Task: estimate the r²SCAN result for LaBN₂ (P2₁).
Answer: calculated VBM–CBM gap 2.22 eV

Task: estimate the HSE06 result for GaN (Pm3̄n).
Answer: calculated VBM–CBM gap 2.80 eV
Experimentally, GaN (P63mc) has a band gap of 3.4 eV (bulk).

Q: What does HSE06 give for Cs₃RbPb₂Si₂ (P4̄2c)?
A: The calculated VBM–CBM gap is 1.24 eV.

Task: estimate the r²SCAN result for GdAlNb₂O₆ (C2/m).
Answer: calculated VBM–CBM gap 1.64 eV

Task: estimate the r2SCAN+U+rVV10 result for WOCl₂ (Immm).
Answer: calculated VBM–CBM gap 0.00 eV

Q: What does HSE06 give for CdIn₂GeAs₄ (I4̄)?
A: The calculated VBM–CBM gap is 0.10 eV.

Task: estimate the optB86b-vdW result for Y₂Te₃ (P4̄m2).
Answer: calculated VBM–CBM gap 0.00 eV

Task: estimate the HSE06 result for CdGa₂GeSb₄ (I4̄).
Answer: calculated VBM–CBM gap 0.00 eV

Task: estimate the HSE06 result for AgSe (Pbca).
Answer: calculated VBM–CBM gap 1.20 eV

Q: What does DD-r2SCANH with spin-orbit coupling give for CuAlSi₂As₄ (P4̄2c)?
A: The calculated VBM–CBM gap is 0.69 eV.

Q: What does HSE06 give for SnSiO4 (P-1)?
A: The calculated VBM–CBM gap is 3.35 eV.

Task: estimate the r²SCAN result for Ni2OsIr2 (C2/m).
Answer: calculated VBM–CBM gap 0.00 eV

Q: What does HSE06+D3 give for N₂O₃ (P2₁2₁2₁)?
A: The calculated VBM–CBM gap is 2.88 eV.

Q: What does HSE06 give for Tl₂In₁₀SnGe₂Te₁₉ (C2)?
A: The calculated VBM–CBM gap is 1.53 eV.

Task: estimate the HSE06 result for KPrSnSe₃ (P3m1) (remark: 4f levels left out).
Answer: calculated VBM–CBM gap 1.90 eV

Q: What does HSE06 give for CuPtCl₄ (Pbam)?
A: The calculated VBM–CBM gap is 2.34 eV.

Task: estimate the HSE06 result for Ca₂CdBi₂ (Cmc2₁) (remark: without spin-orbit coupling).
Answer: calculated VBM–CBM gap 0.41 eV

Task: estimate the r²SCAN result for Tb₂Ir₂Ge (C2/c) (remark: 4f levels left out).
Answer: calculated VBM–CBM gap 0.00 eV

Task: estimate the HSE06 result for PbTiO₃ (Cmc2₁).
Answer: calculated VBM–CBM gap 4.25 eV

Task: estimate the HSE06 result for Be₄SeO₇ (F4̄3m).
Answer: calculated VBM–CBM gap 2.02 eV

Task: estimate the PBEsol result for La₂Zn₃Al₅ (P4mm).
Answer: calculated VBM–CBM gap 0.00 eV

Q: What does DD-r2SCANH give for LiVO₃ (P2₁/c)?
A: The calculated VBM–CBM gap is 5.91 eV.
Experiment gives LiVO3 (C2/c) a band gap of 3.1 eV (powder, 295 K, diffuse reflectance).

Q: What does GW (G0W0 from r2SCAN) give for Na₂TiOS₂ (P2₁/c)?
A: The calculated VBM–CBM gap is 4.53 eV.

Task: estimate the HSE06 result for Bi₂O(SeO₄)₂ (P1̄).
Answer: calculated VBM–CBM gap 4.65 eV

Task: estimate the HSE06 result for B3 BeS.
Answer: calculated VBM–CBM gap 4.07 eV
Measurements on BeS (F-43m) find a band gap of 5.5 eV.

Q: What does r²SCAN give for Ni4SiP6S (R3)?
A: The calculated VBM–CBM gap is 0.00 eV.

Q: What does r²SCAN give for NbBO4 (I41/amd)?
A: The calculated VBM–CBM gap is 3.11 eV.

Task: estimate the HSE06 result for Ge7SiO16 (Cmmm).
Answer: calculated VBM–CBM gap 4.14 eV

Q: What does HSE06 give for ordered Hf₀.₈₇₅Ti₀.₁₂₅O₂ (P1)?
A: The calculated VBM–CBM gap is 4.75 eV.

Task: estimate the HSE06 result for Ga4TiO8 (C2/m).
Answer: calculated VBM–CBM gap 4.26 eV

Q: What does HSE06 give for NaLuF₄ (Pnma)?
A: The calculated VBM–CBM gap is 9.61 eV.

Task: estimate the HSE06 result for Zn2Ge2AsP3 (C2).
Answer: calculated VBM–CBM gap 1.84 eV